Calculated properties

crystal, symmetry, system, functional, remark, result, experimental value
MnGa₄, No. 229, at 8 GPa, HSE06, -, density of states N(E) averaged over approximately EF ± 0.4 eV 0.190 states/eV per atom; maximum zone-centre vibrational frequency of the computational cell 378.0 1/cm; highest spin moment of any atom 2.534 μ_B, "MnGa4 (Im-3m): ordered moment 0.8 μB (for Mn, at 1.5 K, by neutron powder diffraction, on a polycrystal)"
ZrNb₅C₆, No. 123, -, LDA, -, density of states N(E) averaged over approximately EF ± 0.4 eV 0.355 states/eV per atom, -
GaAu₂Cu₉, No. 164, -, r2SCAN, -, density of states N(E) averaged over approximately EF ± 0.4 eV 0.300 states/eV per atom, -
In₃Al₂GaSb₆, No. 12, -, HSE06, -, density of states N(E) averaged over approximately EF ± 0.4 eV 0.465 states/eV per atom, -
CeCoSiGe₂, No. 107, -, PBEsol, -, density of states N(E) averaged over approximately EF ± 0.4 eV 1.915 states/eV per atom; maximum zone-centre vibrational frequency of the computational cell 403.4 1/cm; mixing enthalpy with respect to I4mm CeCoGe₃ and I4mm CeCoSi₃ 20.61 meV per atom, -
FeBe₃, No. 123, +0.8% uniaxial strain along [110], rev-vdW-DF2, not the ground state, density of states N(E) averaged over approximately EF ± 0.4 eV 0.546 states/eV per atom; highest spin moment of any atom 1.022 μ_B; E_strain 0.488 meV per atom; σ_uniaxial (tensile > 0) 1.967 GPa, -
TaNb₂IrNi₂, No. 139, -, PBEsol, -, density of states N(E) averaged over approximately EF ± 0.4 eV 0.921 states/eV per atom; GH 76.68 GPa; Young's modulus (Voigt–Reuss–Hill average) 207.2 GPa; maximum zone-centre vibrational frequency of the computational cell 246.2 1/cm; mixing enthalpy with respect to P4/mmm Nb₃IrNi₂ and P4/mmm Ta₃IrNi₂ -1.488 meV per atom; ν_VRH 0.351, -
MoTa4NbC6, P3m1, -, rMS-RPBEl, -, density of states N(E) averaged over approximately EF ± 0.4 eV 0.375 states/eV per atom, -